Simulation summary

At the HSE06 level, a (100)-oriented surface of TlSe-type In0.5Ga0.5Te (8.3 Å film) shows an ionization energy of 5.51 eV.
At the HSE06 level, the (001) surface of UPb2TeO8 (P21/c) (4.0 Å film) shows an electron affinity of 2.99 eV.
According to r²SCAN, a Sn atom occupying an Al lattice site (7-fold site) in Mg3Ag2Al7 (No. 166) (1 in 28) has a mean distance from the doped site to its 7 nearest neighbours of 2.839 Å.
According to PBEsol, a neutral native Ca interstitial in CaIn2Bi (No. 123) (32-atom cell) has a density of states within about 0.4 eV of the Fermi level of 0.425 states/eV per atom.
At the EV93 level, a (10-10)-oriented surface of TaWCo4 (No. 164) (4.0 Å film) shows a density of states within about 0.2 eV of the Fermi level of 1.240 states/eV per atom, a spin polarisation near the Fermi level of -16.66 % and a largest spin moment on one atom of 1.128 μB.
According to LDA, neutral interstitial Cu in ordered Ca2NCl0.5I0.5 (No. 166) (32-atom cell) has a theoretical widest gap near the Fermi level of 1.821 eV and a theoretical gap between filled and empty levels of 0.000 eV.
According to r²SCAN, Ta2W (No. 63) has a formation energy of -0.07 eV/atom.
According to HSE06, neutral La on the Ag site in LaAgIn5 (No. 123) (28-atom cell) has a density of states within about 0.4 eV of the Fermi level of 0.414 states/eV per atom.
According to r²SCAN, Pb substituting for Si (3-fold site) in Sc3Cu4Si4 (C2/m) (1 in 12) has a density of states within about 0.4 eV of the Fermi level of 0.240 states/eV per atom.
At the r²SCAN level, the (0001) surface of La2Pt6Zn (P-3m1) (12.1 Å film) shows a surface energy of 0.87 J/m2.
At the r²SCAN level, a neutral P vacancy (site 2 of 4) in ordered Hf0.25Zr0.75P (No. 156) (32-atom cell) shows a density of states within about 0.4 eV of the Fermi level of 0.351 states/eV per atom.
According to r²SCAN, LaY3Co2In2 (Cm) has a mean distance from La to its 2 nearest neighbours of 2.499 Å and a mean distance from Y to its 2 nearest neighbours of 2.692 Å.
At the BEEF-vdW level, neutral Ge on the Si site (site 3 of 4) in ordered Si0.5Ge0.125Sn0.375 (No. 156) (32-atom cell) shows a density of states within about 0.4 eV of the Fermi level of 0.047 states/eV per atom.
At the HSE12s level, neutral interstitial H in Hf6O (No. 148) (28-atom cell) shows a density of states within about 0.4 eV of the Fermi level of 0.412 states/eV per atom.
At the r²SCAN level, Au substituting for Al in TiCu2Al (Fm-3m) (1 in 8) shows a lattice constant a of 5.988 Å, a mean distance from the doped site to its 8 nearest neighbours of 2.661 Å and a change in volume per atom of 0.394 %.
According to HSE06, a (010)-oriented surface of NiAuZn3 (No. 11) (5.5 Å film) has a theoretical band gap of 0.00 eV.
At the r²SCAN level, CsC2O2 (No. 12) shows a lattice constant a of 11.12 Å, a lattice constant b of 7.018 Å and a lattice constant c of 4.836 Å. In the lab, it shows a = 11.177, b = 7.045, c = 4.742 Å (295 K, X-ray powder diffraction, on the paper's own axes).
According to r²SCAN, a Zn atom occupying an Ag lattice site (site 1 of 2) in BeAg2SiSe4 (No. 82) (1 in 10) has a substitution energy of 1.02 eV.
According to MACE-MPA-0 (machine-learned potential), AgCu5 (No. 38) has a formation energy of 0.07 eV/atom.
According to PBEsol, a (010)-oriented surface of Mg2ZrO4 (No. 12) (6.6 Å film) has an electron affinity of 2.10 eV.
At the r²SCAN+D3(BJ) level, neutral Se on the Te site (site 1 of 2) in ordered NbS0.5Se0.5Te (No. 156) (24-atom cell) shows a mean outward shift of the defect site's first shell of neighbours of -0.126 Å and a largest shift of a host atom of 0.129 Å.
According to PBEsol, the (0001) surface of FeRh4Si2 (R-3m) (19.9 Å film) has a density of states within about 0.2 eV of the Fermi level of 0.585 states/eV per atom, a spin polarisation near the Fermi level of -20.78 % and a largest spin moment on one atom of 3.086 μB.
According to r²SCAN, a Bi atom occupying a Te lattice site (site 2 of 3) in Mg3Cd2ZnTe6 (No. 115) (1 in 24) has a theoretical gap between filled and empty levels of 0.000 eV.
According to MACE-MPA-0 (machine-learned potential), Ti3MoCo2 (No. 123) has an elastic constant C44 of 42.30 GPa, a Poisson's ratio (Hill average) of 0.368, a longitudinal speed of sound in a polycrystal of 5.699 km/s, a transverse speed of sound in a polycrystal of 2.601 km/s and an elastic Debye temperature of 361.4 K.